HfTaO4 [R-3m], -1% uniaxial deformation along [0001]
functional: DFT-PBE
theoretical band gap Eg: 0.00 eV

ordered SrZr0.5Ti0.5O3 [P4/mmm]
functional: DFT (LDA)
atomic volume: 12.6 Å³ per atom

WO3 [P4/ncc], at p = 8 GPa
functional: DFT-PBE
theoretical lowest direct band-gap energy E_dir: 1.282 eV
expt.: WO3 (P21/c) at ambient pressure: smallest direct gap 3.5 eV (direct optical gap, photoelectrochemical)

PdIr [R-3m], biaxially strained by +1.2% in the (0001) plane
functional: DFT-r2SCAN
remark: doubtful: the average over energy may be far from the value at the Fermi level itself, and can even change the other way
D(E) averaged from about 0.2 eV below to about 0.2 eV above EF: 1.176 states/eV per atom

HfTaAlC [P-3m1]
functional: DFT-PBEsol
density: 10.91 g/cm³
mean nearest-neighbour distance: 2.368 angstrom
a: 3.157 angstrom
c: 14.05 angstrom
average nearest-neighbor distance at the 3-coordinate Hf site: 2.220 angstrom

ScGaAl2N4 [Pm]
functional: DFT-PBEsol
remark: without LO-TO splitting
maximum zone-center phonon frequency (no LO-TO splitting): 740 1/cm

InAlO3 [P6_3/mmc], at p = 9 GPa
functional: HSE06@PBE
theoretical lowest direct band-gap energy E_dir: 4.455 eV

LiCaAlF6 [P-31c]
functional: PBE0@PBE
theoretical lowest direct band-gap energy E_dir: 10.70 eV
expt.: optical gap 10.7 eV (optical absorption edge)

SnSiO4 [F-43m]
functional: DFT-PBEsol
εs: 4.4

ZrNbC2 [R-3m]
functional: DFT (LDA)
E_f: -0.86 eV atom⁻¹

InAl3O6 [R3], +2.4% biaxial strain in the (0001) plane, other dimensions held
functional: DFT-PBEsol
average of the two in-plane principal stresses (tension taken as positive): 12.28 GPa

GeSb2STe3, two-dimensional (2D) nanosheet, uniaxial Δa/a0 = +1.6% at fixed transverse dimensions, with a the shortest lattice vector
functional: DFT-r2SCAN
remark: doubtful
valence band maximum below the vacuum level: 4.55 eV

AlNbO4 [Pbcn]
functional: SevenNet-0 (machine-learned potential)
B0: 224 GPa

Co3NiCu2 [Cm]
functional: DFT-PBEsol
remark: doubtful: it includes the strain energy of another functional's geometry
E_f: 0.08 eV atom⁻¹

chalcopyrite ZnGeAs2 [I-42d]
functional: PET-OMat-S (machine-learned potential)
Voigt–Reuss–Hill shear modulus: 37.75 GPa
isotropic Young's modulus in the Voigt–Reuss–Hill (VRH) scheme: 92.86 GPa
single-crystal elastic constant C11: 90.89 GPa
single-crystal elastic constant C12: 40.35 GPa
single-crystal elastic constant C13: 39.97 GPa
single-crystal elastic constant C33: 93.22 GPa

Ge2SbGaTe5 [P3m1], biaxially strained by +1.2% in the (0001) plane
functional: rev-vdW-DF2
a: 4.245 angstrom
c: 16.53 angstrom
density: 6.273 g/cm³
mean nearest-neighbour distance: 2.940 angstrom
distance from gallium to the closest atom in its first coordination shell: 2.800 angstrom
first-shell Ga bond distance (max.): 3.100 angstrom

Ba2SnPbO6 [P4/mmm], at 4 GPa
functional: BLYP
remark: doubtful
D(E) averaged from about 0.2 eV below to about 0.2 eV above EF: 0.136 states/eV per atom

La2PbSnO6 [P4/mmm]
functional: DFT-r2SCAN
a: 4.262 angstrom
c: 8.488 angstrom
density: 7.536 g/cm³
mean nearest-neighbour distance: 2.255 angstrom

RbYSn2O6 [I-42m]
functional: DFT (LDA)
CBM effective mass: 0.29 m_e

CoNiSi4 [P4/mmm]
functional: MACE-MPA-0 (machine-learned potential)
atomic volume: 13.1 Å³ per atom

CuCl [Fm-3m]
functional: DFT-PBEsol
atomic volume: 15.6 Å³ per atom
expt.: CuCl (P63mc): volume 21.25 Å³/atom (diffraction)

Na2VNO6 [R32]
functional: DFT-PBEsol
atomic volume: 13.7 Å³ per atom

ScY2AlO6 [R3]
functional: DFT (LDA)
CBM effective mass: 1.71 m_e

Sr2HfMnO6 [P4/mmm]
functional: TPSS
remark: not the ground state; doubtful
D(E) averaged from about 0.2 eV below to about 0.2 eV above EF: 0.137 states/eV per atom
spin polarisation in the vicinity of the Fermi level: 22.31 %